We ran TM on SrCa$_2$Tl$_2$As$_4$ (strontium calcium thallium arsenide) (space group C2/m) and found that its density of states within about 0.2 eV of the Fermi level is 0.057 states/eV per atom. When Ba2PdCuP2 (space group P-6m2) is calculated with vdW-DF-cx, the density of states within about 0.2 eV of the Fermi level is 0.307 states/eV per atom. When AuSi (space group Immm) (on the lattice of CuSi) is calculated with r²SCAN+SOC, the density of states within about 0.2 eV of the Fermi level is 0.170 states/eV per atom and the mean Fermi velocity is 8.901 10⁵ m/s. When Zr$_3$HfC$_2$N$_2$ (space group Cmmm) is calculated with AM05, the density of states within about 0.2 eV of the Fermi level is 0.253 states/eV per atom. We ran MS2 on L11 CuPt and found that its density of states within about 0.2 eV of the Fermi level is 0.422 states/eV per atom and its mean Fermi velocity is 7.472 10⁵ m/s. We ran r²SCAN+rVV10 on Ti$_2$SiGe (space group Cmmm) and found that its density of states within about 0.2 eV of the Fermi level is 0.563 states/eV per atom. We ran r2SCAN on Ba$_2$SrSc intermetallic (space group F-43m) and found that its density of states within about 0.2 eV of the Fermi level is 1.474 states/eV per atom, its mean Fermi velocity is 2.133 10⁵ m/s, its Drude plasma energy (mean over directions) is 2.480 eV and its resistivity times mean free path, ρλ (mean over directions) is 22.86 10⁻¹⁶ Ω m². We ran HSE06 on Pd$_3$AuZn$_4$ intermetallic (space group P4/mmm) and found that its density of states within about 0.2 eV of the Fermi level is 0.196 states/eV per atom. When V6ZnSb (space group Pm-3) is calculated with SOGGA11, the density of states within about 0.2 eV of the Fermi level is 1.849 states/eV per atom. When chromium nitride (CrN) (space group P-62m) is calculated with HSE06, the density of states within about 0.2 eV of the Fermi level is 0.265 states/eV per atom, the spin polarisation near the Fermi level is 48.25 % and the largest spin moment on one atom is 1.605 μB. Experiment gives CrN (orthorhombic, Pnma) an ordered moment of 2.4 μB (for Cr). When In$_4$SbP$_3$ (space group Pm-3m) is calculated with PBEsol, the density of states within about 0.2 eV of the Fermi level is 0.569 states/eV per atom. When Hf$_2$AlN$_3$ (hafnium aluminum nitride) (space group Immm) (lattice parameters set to Hf$_2$ZrN$_3$ values) is calculated with BEEF-vdW, the density of states within about 0.2 eV of the Fermi level is 0.290 states/eV per atom. We ran r²SCAN+rVV10 on CoNi$_2$Ga$_3$ intermetallic (space group P4/mmm) (under 8 GPa) and found that its density of states within about 0.2 eV of the Fermi level is 0.453 states/eV per atom. We ran LAK on HfPt$_2$Au intermetallic (space group P4/mmm) (lattice parameters set to HfPt$_2$Ni values) and found that its density of states within about 0.2 eV of the Fermi level is 0.861 states/eV per atom and its mean Fermi velocity is 2.427 10⁵ m/s. When MgScTi intermetallic (space group P3m1) is calculated with optPBE-vdW, the density of states within about 0.2 eV of the Fermi level is 1.099 states/eV per atom, the mean Fermi velocity is 1.609 10⁵ m/s, the Drude plasma energy (mean over directions) is 2.165 eV, the Drude plasma energy (in the basal plane) is 2.319 eV, the Drude plasma energy (along c) is 1.819 eV and the resistivity times mean free path, ρλ (mean over directions) is 21.97 10⁻¹⁶ Ω m². When VFe$_3$ intermetallic (space group Pm-3m) (uniaxially strained by +1% along [111], zero transverse strain) is calculated with SCAN (remark: doubtful), the density of states within about 0.2 eV of the Fermi level is 0.879 states/eV per atom, the mean Fermi velocity is 2.374 10⁵ m/s, the spin polarisation near the Fermi level is -92.93 %, the largest spin moment on one atom is 2.343 μB, the energy relative to the unstrained cell is 0.234 meV/atom and the uniaxial stress, positive in tension is -0.393 GPa. We ran MS1 on Sc6Al2CN (space group Fm-3m) (-2.4% uniaxial strain along [111]) and found that its density of states within about 0.2 eV of the Fermi level is 0.316 states/eV per atom, its energy relative to the unstrained cell is 7.342 meV/atom and its uniaxial stress, positive in tension is -5.181 GPa. When AgSn intermetallic (space group Cmcm) is calculated with HISS, the density of states within about 0.2 eV of the Fermi level is 0.310 states/eV per atom. When TiTaN (space group P4/mmm) is calculated with SCAN+rVV10, the density of states within about 0.2 eV of the Fermi level is 0.328 states/eV per atom and the mean Fermi velocity is 3.904 10⁵ m/s. We ran HSE06 on YbNi$_2$Si$_2$ (ytterbium nickel silicide) (space group I4/mmm) (+1.5% biaxial strain in (100), no Poisson relaxation) and found that its density of states within about 0.2 eV of the Fermi level is 0.484 states/eV per atom, its energy relative to the unstrained cell is 5.363 meV/atom and its mean in-plane stress, positive in tension is 3.773 GPa. When VMo$_2$CrO$_6$ (vanadium molybdenum chromium oxide) (space group R3) (under 2 GPa) is calculated with HSE06, the density of states within about 0.2 eV of the Fermi level is 0.277 states/eV per atom. We ran AM05 on NiCo (space group Pm-3m) and found that its density of states within about 0.2 eV of the Fermi level is 1.831 states/eV per atom, its mean Fermi velocity is 2.140 10⁵ m/s, its spin polarisation near the Fermi level is -79.12 % and its largest spin moment on one atom is 1.647 μB. When NiCo (alloy, Fm-3m) is measured, the ordered moment is 1.8 μB (for Co, neutron diffuse scattering). We ran HSE06 on Ca$_3$AgMg$_2$ intermetallic (space group P4/mmm) and found that its density of states within about 0.2 eV of the Fermi level is 0.699 states/eV per atom. We ran r2SCAN on TiVB4 (space group Immm) and found that its density of states within about 0.2 eV of the Fermi level is 0.297 states/eV per atom, its Drude plasma energy (mean over directions) is 5.401 eV and its resistivity times mean free path, ρλ (mean over directions) is 9.906 10⁻¹⁶ Ω m². When HfTiVN$_3$ (hafnium titanium vanadium nitride) (space group P3m1) is calculated with PBEsol, the density of states within about 0.2 eV of the Fermi level is 0.493 states/eV per atom, the shear modulus (Hill average) is 176.9 GPa, the Young's modulus (Hill average) is 441.9 GPa, the elastic constant C11 is 505.0 GPa, the elastic constant C12 is 150.5 GPa and the elastic constant C13 is 212.6 GPa. When LaPtNi intermetallic (space group Imma) is calculated with r2SCAN, the density of states within about 0.2 eV of the Fermi level is 0.486 states/eV per atom, the Drude plasma energy (mean over directions) is 3.213 eV and the resistivity times mean free path, ρλ (mean over directions) is 20.40 10⁻¹⁶ Ω m². We ran optB88-vdW on Ba$_2$LaZrO$_6$ (barium lanthanum zirconium oxide) (space group C2/m) (uniaxial strain ∥ [010]: -2.4%) and found that its density of states within about 0.2 eV of the Fermi level is 1.063 states/eV per atom. We ran MGGAC on Ag3AsSe4 (space group P-43m) (-2.4% biaxial strain in the (111) plane, other dimensions held) (remark: doubtful) and found that its density of states within about 0.2 eV of the Fermi level is 0.297 states/eV per atom. When Nb$_2$Ag intermetallic (space group Fmmm) (lattice parameters set to Nb$_2$Cu values) is calculated with HSE06, the density of states within about 0.2 eV of the Fermi level is 0.515 states/eV per atom and the mean Fermi velocity is 5.940 10⁵ m/s. We ran HSE06 on TiNb$_2$Pt intermetallic (space group Ama2) and found that its density of states within about 0.2 eV of the Fermi level is 0.458 states/eV per atom. We ran r2SCAN on TaWMo$_4$ intermetallic (space group Cmmm) (ε$_{biax}$ = -3% in the (010) plane) and found that its density of states within about 0.2 eV of the Fermi level is 0.443 states/eV per atom, its energy relative to the unstrained cell is 51.06 meV/atom and its mean in-plane stress, positive in tension is -17.63 GPa. We ran WC on SrMnCoP2 (space group I-4m2) and found that its density of states within about 0.2 eV of the Fermi level is 0.500 states/eV per atom.